First-principles data

formula; space group; case; method; remark; calculated smallest direct gap [eV]; experimental value
Ge2SiN4; I-42d; -1.2% isotropic strain within the (001) plane; HSE06@PBE; -; 4.210; -
W3MoSe4Te4; Pmm2; -1.5% biaxial strain in the (010) plane; PBE+D3(BJ); -; 0.812; -
1T-HfS2; P-3m1; +2.4% biaxial strain in (0001), no Poisson relaxation; GW (G₀W₀@LDA); -; 2.905; -
Cd4Zn2S3Se3; P3m1; under +4.5% shear between [11-20] and [0001]; HSE06@PBE; -; 1.598; -
cubic perovskite PbSnO3; Pm-3m; -; LDA; -; 1.793; PbSnO3 (Fd-3m): band gap = 2.8 eV (powder, UV-vis diffuse reflectance)
Mg2CdZn3O6; Cm; -0.75% [001] uniaxial strain; HSE06@PBE; -; 2.816; -
Ca4CI4; I4/mmm; -; PBE; doubtful: the gap is so narrow that the bands may be crossed or inverted; 0.145; -
PtS2; -; free-standing 2D crystal, same cell size and shape as PtSe2; HSEsol; -; 2.224; -